Computed values

trigonal Mg5CaP4 in P-3m1, No. 164 by SG4 (remark: without LO-TO splitting) -> top zone-centre optical mode 345 cm^-1
rhombohedral GaIr3Sc2 in R-3m, No. 166, at the lattice parameters of Y2Ir3Ga by DFT-HSE06 -> density of states N(E) averaged over approximately EF ± 0.2 eV 0.509 states/eV per atom
triclinic Sn3Ga3Au2CuZr3 in P-1, No. 2 by PET-MAD-S 1.6 (machine-learned potential) (remark: without LO-TO splitting) -> top zone-centre optical mode 227 cm^-1
monoclinic Na3KC4N4 in Pm, No. 6 by DFT-r2SCAN -> V/N 29.1 Å3/atom
HfTiAuCu in P4mm by r2SCAN+rVV10 -> density of states N(E) averaged over approximately EF ± 0.4 eV 0.516 states/eV per atom
tetragonal CuBaGe3 in I4mm, No. 107, at the lattice parameters of BaAuGe3 by MVS -> density of states N(E) averaged over approximately EF ± 0.2 eV 0.215 states/eV per atom
PtPdNi2Si2 in P3m1 by DFT-r2SCAN -> ab-plane electron-phonon resistivity at room temperature 11.60 micro-ohm cm, phonon resistivity ρph parallel to c at room temperature 13.62 micro-ohm cm, electron-phonon mass enhancement parameter λ 0.262, electronic mean free path ℓ at room temperature 10.67 nm
trigonal barium disilicide, -0.75% biaxial strain parallel to (10-10) by SOGGA -> density of states N(E) averaged over approximately EF ± 0.2 eV 0.396 states/eV per atom, mean Fermi velocity ⟨vF⟩ 5.879 10⁵ m/s, E_strain 1.095 meV atom⁻¹, mean in-plane stress σ∥ (positive = tensile) -0.902 GPa
orthorhombic SnSi3 in Pmmn, No. 59 by CAM-B3LYP -> computed direct band gap 3.715 eV
weberite-type TaLa3O7 in Cmcm, No. 63, -1% uniaxial deformation along [100] by GW (G0W0 from r2SCAN) -> computed direct band gap 5.412 eV; vs experiment: unstrained TaLa3O7 (orthorhombic weberite, Cmcm): band gap 4.6 eV
orthorhombic AuRb2CsF4 in Imm2, No. 44 by PET-MAD-S 1.6 (machine-learned potential) -> lowest q = 0 optical phonon frequency ν_opt (minus sign if imaginary) -186.5 cm^-1
tetragonal GaV4Ge in P4/mmm, No. 123 by DFT-r2SCAN -> V/N 13.6 Å3/atom
triclinic BiSb5WO12 in P1, No. 1 by DSH -> computed band gap 4.15 eV
orthorhombic PtCo2FeB2 in Fmm2, No. 42 by DFT-HSE06 -> density of states N(E) averaged over approximately EF ± 0.4 eV 0.235 states/eV per atom, DOS spin polarization near EF -17.27 %, maximum spin magnetic moment on a single atom 3.067 μB
orthorhombic Sn2Nb3Ta in Amm2, No. 38 by SCAN+rVV10 -> V/N 18.8 Å3/atom
orthorhombic VTiGe in Ima2, No. 46 by DFT-r2SCAN -> electron-phonon mass enhancement parameter λ 0.396, electronic mean free path ℓ at room temperature 3.180 nm
cubic GaIrRuV in F-43m, No. 216 by DFT-r2SCAN (remark: without LO-TO splitting) -> top zone-centre optical mode 238 cm^-1
ZrTaTi2Si4 in Pm by DFT-r2SCAN -> crystal density 6.401 g/cc, average nearest-neighbour interatomic distance 2.505 angstrom, a-axis length 5.085 angstrom, b 3.696 angstrom, lattice parameter c 6.629 angstrom, lattice angle β of the conventional cell 90.79 deg
rhombohedral Hg3Mg2SeTe4 in R3m, No. 160, at the lattice parameters of Mg2Hg3STe4 by DFT-HSE06 -> computed band gap 0.48 eV
half-Heusler PtTiGe in F-43m, No. 216, +1.5% uniaxial deformation along [110] by evGW@r2SCAN -> computed direct band gap 2.342 eV
trigonal CrW2Se4Te2 in P3m1, No. 156 by DFT-r2SCAN (remark: not the ground state; doubtful: it includes the strain energy of another functional's geometry) -> formation enthalpy -0.38 eV per atom
cubic Sn3AlRu4 in Im-3m, No. 229 by DFT-r2SCAN -> formation enthalpy -0.23 eV per atom
orthorhombic PbSc in Cmcm, No. 63 by N12 (remark: without LO-TO splitting) -> top zone-centre optical mode 206 cm^-1
monoclinic GaAlIn3Sb5 in Cm, No. 8 by DFT-PBEsol -> VRH shear modulus G 23.80 GPa, Hill-averaged Young's modulus 60.89 GPa, highest Γ-point phonon frequency of the simulation cell 298.4 cm^-1, enthalpy of mixing ΔH_mix from the Cm end members In3Ga2Sb5 and In3Al2Sb5 0.566 meV atom⁻¹, isotropic Poisson ratio (VRH) 0.280, Vickers hardness HV from an empirical formula 3.593 GPa
RuRh3Sn8 in P422 by DFT-r2SCAN (remark: doubtful) -> enthalpy of mixing ΔH_mix from the I4/mcm end members RuSn2 and RhSn2 -4.970 meV atom⁻¹
monoclinic Zr2WTaC4 in P2/m, No. 10 by OFR2 -> formation enthalpy -0.74 eV per atom
orthorhombic Mg3V2O8 (magnesium orthovanadate) in Cmce, No. 64, +1% biaxial strain parallel to (100) by DSH -> computed direct band gap 6.803 eV; vs experiment: unstrained Mg3V2O8 (Cmce): optical gap 3.85 eV (fundamental absorption boundary, optical absorption)
tetragonal NiRu2Sc3 in P4/mmm, No. 123 by SevenNet-0 (machine-learned potential) -> bulk elastic modulus 119 GPa
trigonal NaYS2 (sodium yttrium sulfide) in P-3m1, No. 164 by MS2 -> V/N 22.9 Å3/atom; vs experiment: NaYS2 (R-3m): volume 22.49 Å³/atom (302 K, diffraction)
K4HClBr2 in P2/m, +1.5% biaxial strain in the (001) plane by DFT-PBEsol -> static dielectric constant 7.5
tetragonal Pb2MgS2Se in I4/mmm, No. 139, 2 GPa by r2SCAN50 -> computed band gap 3.48 eV
AuAsTe4 in C2/m, at 6 GPa by DFT-r2SCAN -> distance from tellurium to the furthest atom in its first coordination sphere 3.178 angstrom, volume change -7.389 %